Simulation summary

Compound; Symmetry; System; experiment; Method; Remark; Result
Cu2SrO2; I4_1/amd; (110) plane strained biaxially by +2%, remaining dimensions unchanged; -; DFT-PBE; -; "energy relative to the unstrained cell 6.764 meV/atom; mean in-plane stress, positive in tension 3.612 GPa"
Al2GaSb3; P3m1; +2.4% strain along the [0001] axis, no transverse cell relaxation; -; HSE06@PBE; -; computed smallest direct gap 0.845 eV
InScO3; R-3; -; -; DFT (LDA); doubtful: it includes the strain energy of another functional's geometry; energy of formation -2.8 eV/atom
BiNaS2; R-3m; (0001)-plane biaxial strain: -1.6%; -; PW91; doubtful; hole mass (harmonic mean over directions) 1.166 m_e
Sn2CoCa2O7; P-42_1m; -; -; PBE+U; -; computed gap between filled and empty bands at the mesh's k-points, which can be wider than the band gap (0 if under 0.1 eV) 0.78 eV
SnPdCuAg; Pm; -; -; DFT-PBEsol; -; density of states within about 0.2 eV of the Fermi level 0.354 states/eV per atom
Hg2SeS; P-4m2; -; -; DFT-HSE06; -; computed band gap 0.0 eV
Sr2BN2Cl; R-3m; -; -; DFT-PBEsol; -; mean electron mass 0.41 m_e
Ti2SrBaO6; P4/mmm; (001)-plane biaxial strain: +1.5%; -; DFT-r2SCAN; doubtful; hole mass (harmonic mean over directions) 1.139 m_e
Ni2CoFe3P3; Amm2; -; -; DFT-PBEsol; -; "density of states at the Fermi level 0.849 states/eV per atom; spin polarisation near the Fermi level -77.95 %; largest spin moment on one atom 1.685 μB"
PtCo; Pm-3m; -; PtCo (tetragonal, P4/mmm): saturation moment per atom 1.18 μB (low temperature); WC; -; net moment 1.1 μB/atom
ZnCdMg2O4; P3m1; (11-20)-plane biaxial strain: +3.6%; -; DFT-PBEsol; -; computed smallest direct gap 0.577 eV
HgPtSeTe; P4/mmm; -; -; DFT-r2SCAN; -; "density of states within about 0.2 eV of the Fermi level 0.474 states/eV per atom; mean Fermi velocity 9.079 10⁵ m/s"
Nb2ZrHfO8; C222; -; -; DFT-r2SCAN; doubtful; density of states within about 0.4 eV of the Fermi level 0.508 states/eV per atom
Li2PbGeS4; I-4; -2% biaxial strain in the (001) plane; unstrained Li2PbGeS4 (I-42m): band gap 2.41 eV; DFT-HSE06; -; computed band gap 2.0 eV
Zn3MgO4; P3m1; (0001)-plane biaxial strain: -1%; -; DFT-PBEsol; -; mean electron mass 0.20 m_e